Calculated properties

SnGeO4 (I41md), +3% biaxial strain in the (001) plane | PET-MAD-S 1.6 (machine-learned potential) | volume per atom: 11 Å^3/atom
SnGe (R3m), +1.6% biaxial strain in the (0001) plane | GFN1-xTB (tight binding) | volume per atom: 29 Å^3/atom
CoNi2Si6 (No. 71), -0.75% biaxial strain in the (001) plane | GFN1-xTB (tight binding) | volume per atom: 14 Å^3/atom
CuPtAsI (No. 156) | DFT (PBE) (remark: doubtful) | volume per atom: 22 Å^3/atom
Al2PBi (P3m1), +0.8% biaxial strain in the (11-20) plane | SevenNet-0 (machine-learned potential) | volume per atom: 26 Å^3/atom
GeS2 (I-42d), +3% uniaxial strain along [110] | DFT (PBE) | volume per atom: 26 Å^3/atom [experimental value: unstrained GeS2 (I-42d): volume 22.88 Å³/atom (diffraction)]
Sc2GeSiO7 (No. 8), -1.5% biaxial strain in the (001) plane | DFT (PBEsol) | volume per atom: 12 Å^3/atom
Zn5S3SeTe (Imm2) | rSCAN | volume per atom: 22 Å^3/atom
K2TaNbO6 (No. 123) | r2SCAN+rVV10 | volume per atom: 13 Å^3/atom
LiHF2 (R-3m) | r2SCAN+D4 | volume per atom: 8 Å^3/atom
Ga3AlO6 (No. 8), +3% biaxial strain in the (001) plane | DFT (PBE) | volume per atom: 11 Å^3/atom
Ca2AlTaO6 (P4/mmm) | DFT-LDA | volume per atom: 11 Å^3/atom
Fe2CoNi (No. 119) | DFT (PBEsol) | volume per atom: 11 Å^3/atom
Y3TlZnP4 (No. 215), +0.8% biaxial strain in the (001) plane | PET-OMAD-S (machine-learned potential) | volume per atom: 29 Å^3/atom
TaN (No. 109), +2% biaxial strain in the (001) plane | r2SCAN meta-GGA | volume per atom: 11 Å^3/atom [experimental value: unstrained TaN (P6/mmm): volume 11.31 Å³/atom (diffraction)]
4H-Ag (P63/mmc) | DFT (PBE) | volume per atom: 18 Å^3/atom [experimental value: volume 18.04 Å³/atom (diffraction)]
hcp Fe | DFT (PBEsol) | volume per atom: 10 Å^3/atom [experimental value: Fe (Im-3m): volume 11.77 Å³/atom (300 K, diffraction)]
body-centered cubic Li | DFT (PBE) | volume per atom: 20 Å^3/atom [experimental value: volume 21.05 Å³/atom (20 K, diffraction)]
ZrSi2O6 (No. 5) | DFT (PBEsol) | volume per atom: 16 Å^3/atom
spinel Sn3N4 (Fd-3m) | WC | volume per atom: 14 Å^3/atom
cinnabar HgTe, -1% biaxial strain in the (0001) plane | PET-OMat-S+D3(BJ) (machine-learned potential) | volume per atom: 30 Å^3/atom [experimental value: unstrained HgTe (F-43m): volume 33.50 Å³/atom (diffraction)]
Cd2SeTe (No. 31) | r2SCAN meta-GGA | volume per atom: 32 Å^3/atom
Fe3CoPd4Ni4 (No. 25), +1.6% biaxial strain in the (001) plane | EAM (force field) | volume per atom: 13 Å^3/atom
GePtS2Se2 (No. 156), +1.5% biaxial strain in the (0001) plane | PBE+D3(BJ) | volume per atom: 20 Å^3/atom
rutile TiO2, +1.5% biaxial strain in the (001) plane | DFT (PBE) | volume per atom: 11 Å^3/atom [experimental value: unstrained TiO2 (P42/mnm): volume 10.41 Å³/atom (diffraction)]
Na2HCl (No. 166), +0.5% biaxial strain in the (10-10) plane | PET-OMat-S+D3(BJ) (machine-learned potential) | volume per atom: 18 Å^3/atom
Cd3ZnTe2Se2 (No. 35), -0.75% uniaxial strain along [010] | Stillinger-Weber (force field) | volume per atom: 29 Å^3/atom
PbZn6S7 (No. 160) | DFT (PBE) | volume per atom: 22 Å^3/atom
LiScTe2 (No. 166) | DFT (PBEsol) | volume per atom: 25 Å^3/atom
Hf3Ir (No. 194), at 5 GPa | rSCAN | volume per atom: 19 Å^3/atom
B3V3N8 (No. 174) | PET-OMAD-S (machine-learned potential) | volume per atom: 10 Å^3/atom
cotunnite HfO2 | DFT (PBEsol) | volume per atom: 10 Å^3/atom [experimental value: HfO2 (P21/c): volume 11.53 Å³/atom (diffraction)]